Calculated properties

Calculations on Hf₄C₂AsSe (P6̄m2, No. 187) with SevenNet-0 (machine-learned potential) yield a shear modulus (Hill average) of 74.10 GPa, a Young's modulus (Hill average) of 191.9 GPa, an elastic constant C11 of 238.3 GPa, an elastic constant C12 of 100.6 GPa, an elastic constant C13 of 115.7 GPa and an elastic constant C33 of 266.9 GPa.

Calculations on TiZr₂NbN₂ (Amm2, No. 38) with r²SCAN yield a formation energy of -1.3 eV/atom.

Calculations on antiperovskite Yb3AlC (Pm-3m) with r²SCAN yield a density of 7.601 g/cm³.

With GGA-PBEsol, we obtain for AlMnSi (P4/nmm, No. 129) a density of 4.460 g/cm³, a mean distance to the nearest neighbour of 2.428 Å, a lattice constant a of 3.788 Å, a lattice constant c of 5.709 Å and a mean distance from the Si site to its 9 nearest neighbours of 2.539 Å.

With GGA-PBEsol, we obtain for Ni5Cu4Sn2Sb (P3m1) a volume of 13 Å³/atom.

Calculations on CsVCl3 (P63/mmc) (+1.5% biaxial strain in the (0001) plane) with r²SCAN (remark: doubtful: the run may have ended in a false, metastable or unconverged electronic or spin state) yield a strain normal to the (0001) plane of -0.451 %.

Calculations on AlFe₂B₂ MAB phase (+1.6% (001) biaxial strain) with GGA-PBEsol yield a magnetic moment of 0.4 μB/atom. Measurements on unstrained AlFe2B2 (orthorhombic AlFe2B2 type, Cmmm) find a saturation moment per atom of 0.5 μB (powder, SQUID magnetometry).

With GGA-PBEsol, we obtain for Ga₄Al₃P₆As (R3m, No. 160) a volume of 21 Å³/atom.

Calculations on SO₂ (Aea2, No. 41) with LDA yield a volume of 14 Å³/atom. When SO2 (Aea2) is measured, the volume is 18.45 Å³/atom (143 K, diffraction).

Calculations on Sr₄Te₃S (Pm3̄m, No. 221) (+1% uniaxial strain parallel to [001]) with PET-OMat-S (machine-learned potential) yield a volume of 36 Å³/atom.

With HSE06+BSE, we obtain for N (C2/m, No. 12) (at 1.5 GPa) a binding energy of the lowest direct exciton of 5.520 eV, an energy of the lowest bright exciton of 7.537 eV and a refractive index at 589 nm with excitons of 1.471. In experiments on N2 (solid) at ambient pressure, the refractive index is 1.22 (at 488 nm, 60 K).

With r²SCAN, we obtain for Au₂BaSi (P6₃/mmc, No. 194) (at the lattice parameters of BaNi₂Si) an elastic constant C33 of 187.8 GPa, an elastic constant C44 of 50.79 GPa, a Poisson's ratio (Hill average) of 0.378, a longitudinal speed of sound in a polycrystal of 4.453 km/s, a transverse speed of sound in a polycrystal of 1.970 km/s and an elastic Debye temperature of 245.0 K.

With rVV10, we obtain for Mo3Se2S2Te2 (Cm) (at 3 GPa) a hole mass (harmonic mean over directions) of 0.889 m_e.

With r²SCAN, we obtain for Pb2Mn2STe3 (C2/m) (remark: not the ground state) a volume of 28 Å³/atom.

Calculations on Co₃Fe₄Mn (Pmm2, No. 25) with PBEsol+DMFT yield a largest lasting moment of a d shell in the paramagnet of 1.373 μB, a largest instantaneous moment of a d shell of 2.180 μB and a mass enhancement of the quasiparticles of 2.100.

Calculations on Mn5Fe3 (Cmmm) with r²SCAN yield a density of states within about 0.2 eV of the Fermi level of 0.706 states/eV per atom, a spin polarisation near the Fermi level of -56.25 % and a largest spin moment on one atom of 3.769 μB.

Calculations on RhCo₂Fe (Pnma, No. 62) with PET-OMat-S (machine-learned potential) yield a shear modulus (Hill average) of 76.97 GPa, a Young's modulus (Hill average) of 82.78 GPa, an energy relative to the I-4m2 structure of 9.97 meV/atom, a Poisson's ratio (Hill average) of -0.462, a longitudinal speed of sound in a polycrystal of 3.449 km/s and a transverse speed of sound in a polycrystal of 2.798 km/s.

Calculations on Ir₂Pd₃RuSi₃ (Amm2, No. 38) with TM yield a density of states within about 0.4 eV of the Fermi level of 0.667 states/eV per atom.

Calculations on chalcopyrite AlAgSe₂ (I4̄2d, No. 122) (-0.5% uniaxial strain parallel to [001]) with r²SCAN yield a volume of 25 Å³/atom. Experimentally, unstrained AlAgSe2 (I-42d) has a volume of 23.83 Å³/atom (diffraction).

With MACE-MPA-0 (machine-learned potential), we obtain for AgCoW₂Nb₄ (R3̄m, No. 166) a shear modulus (Hill average) of 47.55 GPa, a Young's modulus (Hill average) of 131.4 GPa, an elastic constant C11 of 263.5 GPa, an elastic constant C12 of 161.3 GPa, an elastic constant C13 of 136.9 GPa and an elastic constant C33 of 265.0 GPa.

With PET-MAD-S 1.6 (machine-learned potential), we obtain for Sn₂Ti₃Hf (P3̄m1, No. 164) (ordered, space group P3̄m1, 57% unlike pairs) a volume of 19 Å³/atom.

With LDA, we obtain for B₂Al₄P₃Sb₃ (P4̄m2, No. 115) (remark: doubtful: it includes the strain energy of another functional's geometry) a formation energy of 0.0 eV/atom.

With rev-vdW-DF2, we obtain for MoWAs₂Br₂ (P3m1, No. 156) (+1% (0001) biaxial strain) a volume of 21 Å³/atom.

Calculations on MnRuSr₂O₆ (P4/mbm, No. 127) with mBEEF (remark: doubtful: it includes the strain energy of another functional's geometry) yield an energy relative to the I4/m order of -48.96 meV/atom.

With HSE06+D3(BJ), we obtain for C₈H₆S₂ (P2₁/c, No. 14) (+3.6% [001]/[010] shear strain) a theoretical smallest direct gap of 3.466 eV, an energy relative to the unstrained cell of 0.295 meV/atom and a shear stress of 0.212 GPa.

Calculations on CS₁₄ (R3̄m, No. 166) (at 6 GPa) with rVV10 (remark: without LO-TO splitting) yield a highest zone-center phonon of 1488 cm-1.

With GGA-PBEsol, we obtain for Pb₂SiO₄ (Pnma, No. 62) (at 7.5 GPa) a volume of 13 Å³/atom. When Pb2SiO4 (C2) at ambient pressure is measured, the volume is 16.01 Å³/atom (diffraction).

With HSEsol, we obtain for omega-Ti (+3.6% [112̄0]/[11̄00] shear strain) a theoretical band gap of 0.0 eV. In experiments on unstrained Ti (hexagonal), the band gap is 0 eV (a metal, no gap).

Calculations on Cu₂₁AuIr₂ (P2/m, No. 10) with PET-OMat-S (machine-learned potential) yield a lowest optical phonon at the zone centre (negative if imaginary) of 48.18 cm⁻¹.

With LDA, we obtain for 2H-YCuO2 (P63/mmc) (-1.5% biaxial strain in the (0001) plane) an electron effective mass of 0.67 m_e.

With HSE, we obtain for Fr3KBr4 (Cmmm) (-1.5% uniaxial strain along [010]) a theoretical band gap of 4.9 eV.

Calculations on Mg₃Sr₂BaO₆ (C2, No. 5) with EV93 yield a hole mass (harmonic mean over directions) of 3.010 m_e.